SnGeS₃ (space group No. 14), structure relaxed with r2SCAN+rVV10 by an optimally tuned hybrid with spin-orbit coupling → calculated minimum direct energy gap 2.61 eV; vs experiment: band gap 2.23 eV
Cs₂HgSe₂ (space group No. 55), structure relaxed with r2SCAN+rVV10 by B3LYP → calculated minimum direct energy gap 3.24 eV; vs experiment: optical gap 2.9 eV (powder, diffuse reflectance onset)
tetragonal spinel LiZnNbO₄ (space group No. 95) by r2SCAN+rVV10 → calculated minimum direct energy gap 3.57 eV
KAsSe₂ (space group No. 9), structure relaxed with r2SCAN+rVV10 by r2SCAN0 → calculated minimum direct energy gap 3.22 eV
dimorphite (As₄S₃) by r2SCANh → calculated minimum direct energy gap 2.97 eV
beta-RuP4 (space group P-1), on the r2SCAN structure by B3LYP → calculated minimum direct energy gap 2.56 eV; vs experiment: band gap 0.64 eV (h, triclinic, powder, 400 to 550 K, thermal gap, twice the resistivity activation energy, resistivity vs temperature)
spinel Sn₃N₄ (space group No. 227) by r2SCAN+rVV10 → calculated minimum direct energy gap 0.97 eV; vs experiment: band gap 1.6 eV (powder, soft X-ray absorption and emission spectroscopy)
rock-salt AgCl, based on the r2SCAN crystal structure by LC-ωPBE → calculated minimum direct energy gap 9.93 eV; vs experiment: smallest direct gap 5.15 eV
Ba3Er2P4S16 (space group Pbcn), on the r2SCAN structure by r2SCANh (remark: 4f levels left out) → calculated minimum direct energy gap 3.40 eV
TlBiTe₂ (space group No. 166), structure relaxed with r2SCAN+rVV10 by QSGW with the vertex → calculated minimum direct energy gap 0.74 eV
SbTeI (space group C2/m) by rVV10 → calculated minimum direct energy gap 0.95 eV
α-Bi₂Te₃ by DFT-PBEsol → calculated minimum direct energy gap 0.26 eV; vs experiment: smallest direct gap 0.18 eV
CsCl-type CsAu (space group Pm-3m), on the r2SCAN structure by mTASK → calculated minimum direct energy gap 3.35 eV
K₂CuGa₃Se₆ (space group No. 15) by BEEF-vdW → calculated minimum direct energy gap 1.04 eV
orthorhombic NdFeO₃ by r2SCANh (remark: 4f levels left out) → calculated minimum direct energy gap 3.08 eV; vs experiment: optical gap 2.06 eV (orthorhombic)
CsB3O5 (space group P212121) by DFT-PBE → calculated minimum direct energy gap 5.36 eV; vs experiment: optical gap 7.42 eV (absorption edge)